As measured, CdI2 (P3m1) has a volume of 35.47 Å³/atom (diffraction). At the r2SCAN+D3(BJ) level, 24H-CdI2 shows a volume of 36.1 Å³/atom.

According to rVV10, the neutral germanium self-interstitial (Ge_i) in GeSi11 (space group P3m1) (supercell of 36 atoms, under silicon-rich conditions) (remark: doubtful: it includes the strain energy of another functional's geometry) has a formation energy of 3.25 eV.

At the HSE06@PBE level, ordered Ga0.5Al0.5N(100) (space group Pmn21) (t_film = 9.5 Å) shows an electron affinity of 3.19 eV.

At the PBE+D3 level, a two-dimensional structure of ordered GaSe0.5S0.5 (space group P3m1) (3L) shows a theoretical smallest direct gap of 1.473 eV.

At the DFT-PBEsol level, RhPt(110) (space group P4/mmm) (t_film = 3.8 Å) shows a surface energy of 2.46 J/m2.

At the PET-MAD-S 1.6 (machine-learned potential) level, a neutral Te-on-Pb antisite in rock-salt PbTe (space group Fm-3m) (32-atom cell, Te-rich) shows a formation energy of 1.00 eV.

At the DFT-PBEsol level, KMnFeAs2(110) (space group Cmme) (t_film = 7.3 Å) shows a density of states within about 0.2 eV of the Fermi level of 0.715 states/eV per atom, a spin polarisation near the Fermi level of -52.00 % and a largest spin moment on one atom of 2.708 μB.

At the PBE+D3(BJ) level, a neutral potassium-on-rubidium antisite defect in RbKSn₂O₃ (space group R3̄m, rhombohedral) (biaxial ε∥ = +1%, (0001) plane in the ordered lattice's basis, cell size 28 atoms, μi at pure-element values) shows a formation energy of -0.10 eV.